Simulation summary

Formula; Symmetry; Case; measured; Functional; Remark; Result
α-NiMoO4; C2/m; Ta substituting for Ni (site 1 of 2), 1 in 4; -; OFR2; doubtful: it includes the strain energy of another functional's geometry; energy of substitution -3.2 eV
orthorhombic CdAuRbS₂(0 0 1) slab; Pcca; 7.0 Å film; -; PBEsol; -; surface energy 0.4 J/m2
cubic InRhRuTi(1 1 0) slab; F4̄3m; 4.4 Å film; -; HSE06; -; work function Φ 4.6 eV
tetragonal Ni₃RuY₂Si₄; P4̄m2; Ni-site Mn (Mn_Ni) (4-fold site), 1 in 12; -; r2SCAN+rVV10; -; energy of substitution 0.6 eV
hexagonal TeO₃; P6₃22; neutral interstitial H (Hᵢ), 48-atom cell; undoped TeO3 (VF3-type rhombohedral (phase I, beta-TeO3), R-3c): band gap = 3.25 eV (powder); HSE06; -; "computed largest Eg near the Fermi energy 1.581 eV; computed HOMO-LUMO gap 0.000 eV"
monoclinic Zn₃Mg₅O₈; Pm; neutral O vacancy defect (Vac_O) (site 5 of 8), 32-atom cell, from the pure elements; -; PBEsol; -; formation energy E_f 6.8 eV
orthorhombic PbKF₂Br(1 0 0) slab; Cmcm; 5.9 Å film; -; HISS; doubtful: it includes the strain energy of another functional's geometry; surface energy 0.3 J/m2
alpha-CdCs₂I₄; P2₁/m; Cd-site Au (Au_Cd), 1 in 4; -; HSE06; -; "computed largest Eg near the Fermi energy 3.192 eV; computed HOMO-LUMO gap 0.000 eV"
monoclinic TiZr₂HfN₄; C2/m; neutral Hf vacancy defect (Vac_Hf), 32-atom cell; -; PBEsol; -; D(E) averaged from about 0.4 eV below to about 0.4 eV above EF 0.293 states/eV per atom
Y3Sb2Se; P-3m1; (11-20) surface, 4.2 Å film; -; r2SCAN; -; "nearest-neighbor distance averaged over all atoms 2.848 angstrom; slab thickness between the outermost nuclei 2.799 angstrom; min. internuclear distance 2.749 angstrom"
orthorhombic SiO₂; Ibam; -; -; r2SCAN; -; median energy of optical excitations 14.17 eV
tetragonal AlNiRuNb(1 0 0) slab; I4̄m2; 6.0 Å film; -; r2SCAN+rVV10; -; work function Φ 4.4 eV
tetragonal Cu₃Ni₄(1 0 0) slab; I4/mmm; 3.7 Å film; -; HSE12s; -; "D(E) averaged from about 0.2 eV below to about 0.2 eV above EF 0.247 states/eV per atom; spin polarization P close to the Fermi level -7.86 %; max. atomic spin moment ms 1.049 μ_B"
monoclinic SnGe₃O₈; C2; Ge-site Sb (Sb_Ge) (site 2 of 2), 1 in 6; -; PBEsol; -; "unit-cell parameter a 7.220 angstrom; unit-cell parameter b 6.787 angstrom; unit-cell edge length c 7.872 angstrom; ⟨d⟩ from the doped site to its 4 NNs 1.988 angstrom; relative change in mean atomic volume 4.528 %"
orthorhombic VNb₂ZrN₄; Pmm2; Nb-site Ti (Ti_Nb) (site 1 of 2), 1 in 8; -; r2SCAN; -; D(E) averaged from about 0.4 eV below to about 0.4 eV above EF 0.406 states/eV per atom
L12 Pd₃Fe; -; Pd-site Sc (Sc_Pd), 1 in 24; -; HSE12s; -; "D(E) averaged from about 0.4 eV below to about 0.4 eV above EF 0.380 states/eV per atom; spin polarization P close to the Fermi level -27.77 %; total magnetization of the cell 34.06 μ_B; max. atomic spin moment ms 4.054 μ_B"